DFT results

PET-OMat-S (machine-learned potential) predicts that Sb4S3Te3 [C2/m] (remark: doubtful: it relaxed to a cell whose proportions differ from the given one's by over 8%) has a formation energy per atom of -0.16 eV per atom. r2SCAN meta-GGA predicts that a (11-20)-oriented surface of In2Ga3As4Sb [R3m] (8.4 Å film) has a surface energy of 0.54 J m-2. DFT (PBEsol) predicts that PdPtNi2Ge2Si2 [Pm] has a ρ of 9.200 g/cm3, a mean nearest-neighbour (NN) spacing of 2.388 Å, a unit-cell edge length a of 5.525 Å, a lattice parameter b of 3.454 Å, a c-axis length of 5.866 Å and a conventional unit cell angle β of 90.05 °. DFT (PBE) predicts that the (010) surface of Ag2O3 [Fdd2] (12.9 Å film) has an ionization potential of 6.62 eV. PET-OMAD-S (machine-learned potential) predicts that a (11-20)-oriented surface of Pb2SSe [R-3m] (6.5 Å film) has a surface energy of 0.63 J m-2. DFT (PBEsol) predicts that potassium orthomolybdate [C2/m] has a cell volume per atom of 18.0 A^3/atom. Experiment gives it a volume of 18.21 Å³/atom (diffraction). DFT-LDA predicts that a (1 0 0)-oriented surface of α-magnesium dihydride [P42/mnm] (20.1 Å film) has an ionization potential of 6.11 eV. DFT (PBEsol) gives a (11-20)-oriented surface of Au-Ag compound AuAg3 [R-3m] (7.2 Å film) (remark: doubtful) an electronic density of states near the Fermi level (within about 0.2 eV) of 0.332 states/eV per atom. DFT (PBEsol) predicts that ZnAl4HfN6 (zinc aluminum hafnium nitride) [Cm] has a compression modulus of 184 GPa. LDA+U predicts that Mg2HfZrTi2O10 [Cm] (remark: doubtful) has a conduction-band effective mass of 3.23 m_0. DFT (PBEsol) gives a neutral silicon vacancy (VSi) (site 1 of 9) in Si3C [P3m1] (36-atom cell) an electronic density of states near the Fermi level (within about 0.4 eV) of 0.248 states/eV per atom. PET-OMat-S (machine-learned potential) gives rhenium on the molybdenum site (ReMo) in Ta-Mo-Co compound TaMoCo6 [P4/mmm] (1 in 4) a substitutional energy of 0.27 eV. PBE+D3(BJ) predicts that a (10-10) surface slab of barium dichloride (about 14 Å thick) has an ionization potential of 6.91 eV. DFT-LDA predicts that TiSi2-type titanium digermanide has a cell volume per atom of 15.1 A^3/atom. Measurements on TiGe2 (Fddd) find a volume of 15.97 Å³/atom (diffraction). r2SCAN meta-GGA predicts that rock-salt HfN [Fm-3m] has an electronic density of states near the Fermi level (within about 0.4 eV) of 0.292 states/eV per atom, a Hill shear modulus of 167.7 GPa, a Young's modulus (Voigt–Reuss–Hill average) of 420.2 GPa, an elastic stiffness c11 of 622.0 GPa, an elastic stiffness c12 of 114.6 GPa and an elastic stiffness c44 of 126.3 GPa. In experiments on it, the shear modulus is 141 GPa (isotropic average), the Young's modulus is 420 GPa (ceramic, 298 K, stoichiometric, porosity unknown), the C11 is 679 GPa (rock salt), the C12 is 119 GPa (rock salt) and the C44 is 150 GPa (295 K, neutron scattering). DFT (PBEsol) gives Si4Ge3Sn [P3m1] an electronic density of states near the Fermi level (within about 0.4 eV) of 0.102 states/eV per atom. MS2 gives a (11-20)-oriented surface of BAlN2 [P3m1] (5.7 Å film) (remark: doubtful: it includes the strain energy of another functional's geometry) a surface energy of 0.76 J m-2. r2SCAN meta-GGA gives ZrSi2 [Cmcm] an electronic density of states near the Fermi level (within about 0.2 eV) of 0.214 states/eV per atom. DFT (PBEsol) predicts that InGa2Al3P5N [Cm] has a mean interatomic distance between phosphorus and its 4 nearest neighbouring atoms of 2.378 Å and a mean interatomic distance between nitrogen and its 4 nearest neighbouring atoms of 2.068 Å. DFT (PBE) predicts that a neutral Y vacancy in L12 YPt3 [Pm-3m] (32-atom cell) has an electronic density of states near the Fermi level (within about 0.4 eV) of 0.725 states/eV per atom. DFT-LDA gives Ni3Te2 (nickel telluride) [P21/m] an electronic density of states near the Fermi level (within about 0.2 eV) of 0.895 states/eV per atom. DFT-LDA gives yttrium on the hafnium site (YHf) (site 2 of 2) in Hf3ZrO8 (hafnium zirconium oxide) [Pmm2] (1 in 6) (remark: doubtful) a total spin moment ms of the cell of 0.017 μB and a maximum spin magnetic moment on a single atom of 0.002 μB. r2SCAN meta-GGA gives a neutral tungsten-on-molybdenum antisite defect (WMo) (site 2 of 3) in WMo3S6Se2 [P3m1] (36-atom cell, from the pure elements) (remark: doubtful: it includes the strain energy of another functional's geometry) a formation enthalpy of 0.32 eV. DFT (PBEsol) predicts that a (0001)-oriented surface of Mg-Al compound MgAl2 [P-3m1] (7.2 Å film) has a mean nearest-neighbour (NN) spacing of 2.960 Å, a vertical distance between the film's topmost and bottommost nuclei of 4.942 Å and a minimum atomic pair distance r_min of 2.960 Å. DFT (PBEsol) predicts that Ta3Mo [Fm-3m] has a cell volume per atom of 17.0 A^3/atom. HSE06 hybrid DFT gives Sc2AlN3 (scandium aluminum nitride) [P2/m] a computed widest gap in the density of states around EF of 1.483 eV and a computed electronic gap between occupied and empty levels of 1.483 eV. DFT-LDA gives a (1 0 0)-oriented surface of GeTiO4 [Cmmm] (6.4 Å film) a computed minimum direct band gap of 2.495 eV. PET-OMat-S (machine-learned potential) gives Ni3PtAs8 (nickel platinum arsenide) [R-3] a compression modulus of 117 GPa. r2SCAN meta-GGA gives scheelite lanthanum orthoniobate a cell volume per atom of 14.1 A^3/atom. Experiment gives LaNbO4 (C2/c) a volume of 13.95 Å³/atom (diffraction). WC predicts that Ti3NbC2 [Imm2] (remark: doubtful: it includes the strain energy of another functional's geometry) has a formation energy per atom of -0.69 eV per atom. r2SCAN meta-GGA predicts that the (100) surface of Mg2Ge3O8 [C2/m] (9.7 Å film) has an ionization potential of 5.64 eV. HSE06@PBE gives a (1 1 0)-oriented surface of chalcopyrite silver gallium ditelluride (6.7 Å film) a computed minimum direct band gap of 1.598 eV. Experimentally, bulk AgGaTe2 (I-42d) has a band gap of 1.36 eV.